{"compound": "chalcopyrite AgInTe2", "method": "r2SCAN+rVV10", "formation energy per atom [eV/atom]": -0.3, "experiment": "formation enthalpy -115 kJ/mol, or -0.298 eV per atom (at 298 K, by electromotive force measurements)"}
{"compound": "PrNiSiN", "space_group": "P4/nmm", "method": "DFT (r2SCAN)", "atomic volume [Å^3/atom]": 15}
{"compound": "Ni5PtZn2", "space_group": "I4/mmm", "method": "BEEF-vdW", "formation energy per atom [eV/atom]": -0.2}
{"compound": "CuAlSi2P4", "space_group": "I-4", "method": "hybrid DFT (HSE06)", "formation energy per atom [eV/atom]": -0.4}
{"compound": "Ni6Pb3As5", "space_group": "P-3m1", "method": "DFT (r2SCAN)", "B_0 [GPa]": 67}
{"compound": "Y2GaS", "space_group": "Cmcm", "method": "r2SCAN+rVV10", "atomic volume [Å^3/atom]": 22}
{"compound": "BaLa2NiO5", "space_group": "P4/nmm", "method": "r2SCAN+U", "largest atomic magnetic moment [μ_B]": 1.59, "volume magnetization μ_0M [T]": 0.00, "energy by which FM order is favored over the best competing order [meV per magnetic atom]": -140}
{"compound": "La2SiO4Se", "space_group": "Pbcm", "method": "r2SCAN+rVV10", "mass density [g/cm3]": 5.81, "decomposition energy (negative if stable) [meV/atom]": -31, "E_coh per atom [eV/atom]": 6.81, "experiment": "density 5.813 g/cm³ (orthorhombic, single crystal, 111 K, calculated from X-ray cell)"}
{"compound": "Li3MnAg4Sn4", "space_group": "P-43m", "method": "DFT (r2SCAN)", "atomic volume [Å^3/atom]": 22}
{"compound": "Co2Ni9", "space_group": "Cmcm", "method": "DFT (r2SCAN)", "formation energy per atom [eV/atom]": 0.0}
{"compound": "Ta2Be17 (10-10)", "space_group": "R-3m", "method": "DFT (r2SCAN)", "surface energy per unit area [J/m2]": 2.8}
{"compound": "NiZnAs", "space_group": "P-42m", "method": "DFT (r2SCAN)", "B_0 [GPa]": 121}
{"compound": "Sc2CoRu", "space_group": "Fm-3m", "system": "(331) surface", "method": "DFT (r2SCAN)", "vacuum work function [eV]": 3.7}
{"compound": "FeCo2Si3 (010)", "space_group": "Cmmm", "method": "DFT (r2SCAN)", "surface energy per unit area [J/m2]": 1.4}
{"compound": "Au2SiS3", "space_group": "P-1", "system": "gap: HSE06, wavelength: 589, thickness: 500", "method": "r2SCAN+rVV10 with independent particles and HSE06's gap, where absorption reaches 1 per μm", "remark": "by direct transitions alone, 0.16 eV above the indirect gap", "absorption onset (α = 1 μm⁻¹) [eV]": 3.39}
{"compound": "Ti15W17", "space_group": "Fm-3m", "method": "DFT (r2SCAN)", "largest atomic magnetic moment [μ_B]": 1.14, "volume magnetization μ_0M [T]": 0.07, "absolute DOS spin polarization at E_F [%]": 3, "energy by which FM order is favored over the best competing order [meV per magnetic atom]": 16}
{"compound": "Zr2IrAu2Zn (010)", "space_group": "Amm2", "method": "DFT (LDA)", "surface energy per unit area [J/m2]": 1.4}
{"compound": "KPdSe", "space_group": "P21/c", "method": "hybrid DFT (HSE06)", "theoretical E_g^dir [eV]": 1.01, "theoretical band-gap energy (incl. SOC) [eV]": 0.74}
{"compound": "chalcopyrite-type AgFeS2", "method": "DFT (r2SCAN)", "formation energy per atom [eV/atom]": -0.4}
{"compound": "LiMgCuAl (110)", "space_group": "F-43m", "method": "DFT (PBEsol)", "surface energy per unit area [J/m2]": 1.1}
{"compound": "Ca6RuPd2", "space_group": "P-62m", "method": "DFT (r2SCAN)", "B_0 [GPa]": 43}
{"compound": "Co2IrP3I5F9", "space_group": "C2", "method": "DFT (r2SCAN)", "mass density [g/cm3]": 3.76, "decomposition energy (negative if stable) [meV/atom]": 16, "E_coh per atom [eV/atom]": 3.72}
{"compound": "Rb2TeO3", "space_group": "P21/c", "method": "r2SCAN+rVV10, without spin-orbit coupling, averaged at 300 K, over all directions", "average hole effective mass [m₀]": 4.01}
{"compound": "MgCdZn2Be4Te8", "space_group": "P1", "method": "DFT (r2SCAN)", "shear modulus μ [GPa]": 27, "Young's modulus of elasticity [GPa]": 69}
{"compound": "Be7HgPo8", "space_group": "C2", "method": "DFT (r2SCAN)", "shear modulus μ [GPa]": 29, "Young's modulus of elasticity [GPa]": 74}
{"compound": "K2Sc9Te10", "space_group": "P-3m1", "method": "hybrid DFT (HSE06)", "theoretical band gap [eV]": 0.0}
{"compound": "Ca3Al2Ge3O12 garnet", "system": "gold interstitial defect (Au_i)", "method": "a hydrogen-like model (on r2SCAN's band mass)", "remark": "a hydrogen-like estimate", "donor depth below E_c [eV]": 0.06}
{"compound": "Rh2TlAs2", "space_group": "P4/nmm", "method": "DFT (r2SCAN)", "net magnetization [Bohr magnetons per atom]": 0.0}
{"compound": "SiAsS", "space_group": "P2221", "system": "(010) surface", "method": "band alignment (HSE06, as a correction to r2SCAN+rVV10)", "HSE06 driving force for photocatalytic H₂ evolution at pH 7 [eV]": 0.58, "VBM offset below the O₂/H₂O redox level at pH 7 (HSE06) [eV]": 0.96, "lesser of the H₂ and O₂ evolution margins in neutral water at the lowest-energy facet with the HSE06 hybrid functional [eV]": 0.58}
{"compound": "MgNb2O6", "space_group": "C2/m", "method": "DFT (PBEsol)", "atomic volume [Å^3/atom]": 12, "experiment": "MgNb2O6 (Pbcn): volume 11.31 Å³/atom (diffraction)"}
{"compound": "Fe2TiO5", "space_group": "Cmc21", "method": "r2SCAN+U", "theoretical E_g^dir [eV]": 2.69, "experiment": "Fe2TiO5 (alloy, Cmcm): smallest direct gap 2.16 eV (diffuse reflectance)"}
{"compound": "Fe2MnSi", "space_group": "P42/mmc", "method": "DFT (r2SCAN)", "net magnetization [Bohr magnetons per atom]": 1.8, "experiment": "Fe2MnSi (L2_1, Fm-3m): saturation moment per atom 0.583 μB"}